{"formula": "K3AlO3", "sg": "C2/m, #12", "xc": "hybrid DFT (HSE06)", "calculated minimum vertical gap between the valence and conduction bands [eV]": 4.62}
{"formula": "PbHgO2", "sg": "R-3m", "xc": "hybrid DFT (HSE06)", "calculated minimum vertical gap between the valence and conduction bands [eV]": 2.69}
{"formula": "orthorhombic LaScO3", "lab value": "band gap = 6.0 eV (onset of optical conductivity), density = 5.786 g/cm³ (perovskite, from unit-cell volume)", "xc": "r2SCANh", "calculated minimum vertical gap between the valence and conduction bands [eV]": 5.52, "crystallographic density Dx [g/cc]": 5.81, "E_compound − E_competing phases [meV atom⁻¹]": -65}
{"formula": "PbAu2S2", "sg": "C2/c, #15", "xc": "hybrid DFT (HSE06)", "calculated minimum vertical gap between the valence and conduction bands [eV]": 1.80}
{"formula": "Li5PCl2", "sg": "R-3m, #166", "xc": "hybrid DFT (HSE06)", "calculated minimum vertical gap between the valence and conduction bands [eV]": 1.49}
{"formula": "CrO", "sg": "P42/mmc", "xc": "r2SCAN+U", "calculated minimum vertical gap between the valence and conduction bands [eV]": 1.74}
{"formula": "NbS4", "sg": "C2/m, #12", "lab value": "NbS4 (amorphous): density = 3.38 g/cm³ (mechanochemically prepared powder, gas pycnometry)", "xc": "HSEsol", "calculated minimum vertical gap between the valence and conduction bands [eV]": 1.52, "crystallographic density Dx [g/cc]": 2.71, "E_compound − E_competing phases [meV atom⁻¹]": 29}
{"formula": "Cs2PbF6", "sg": "P-3m1, #164", "xc": "hybrid DFT (HSE06)", "calculated minimum vertical gap between the valence and conduction bands [eV]": 5.80}
{"formula": "LiSi2N3", "sg": "P61", "xc": "DFT (r2SCAN)", "calculated minimum vertical gap between the valence and conduction bands [eV]": 4.83}
{"formula": "rhombohedral LaWN3", "lab value": "smallest direct gap = 2.2 eV (powder)", "xc": "hybrid DFT (HSE06)", "calculated minimum vertical gap between the valence and conduction bands [eV]": 2.19}
{"formula": "Pd3BrCl5", "sg": "Cm, #8", "xc": "hybrid DFT (HSE06)", "calculated minimum vertical gap between the valence and conduction bands [eV]": 2.31}
{"formula": "K2Ag(CN)2", "sg": "P-1, #2", "xc": "hybrid DFT (HSE06)", "calculated minimum vertical gap between the valence and conduction bands [eV]": 3.22}
{"formula": "Ca3AlN3", "sg": "Cmcm, #63", "case": "ISPIN = 1", "xc": "DFT (r2SCAN)", "calculated minimum vertical gap between the valence and conduction bands [eV]": 0.76}
{"formula": "LiBO2", "sg": "Pmc21", "lab value": "LiBO2 (P21/c): optical gap = 7.56 eV (vacuum-UV transmission cutoff)", "xc": "hybrid DFT (HSE06)", "calculated minimum vertical gap between the valence and conduction bands [eV]": 8.46}
{"formula": "Mg(BrO3)2", "sg": "Fdd2, #43", "xc": "DFT (r2SCAN)", "calculated minimum vertical gap between the valence and conduction bands [eV]": 4.59}
{"formula": "BaZn(BF4)F3", "sg": "P2_1/m, #11", "xc": "hybrid DFT (HSE06)", "calculated minimum vertical gap between the valence and conduction bands [eV]": 8.00}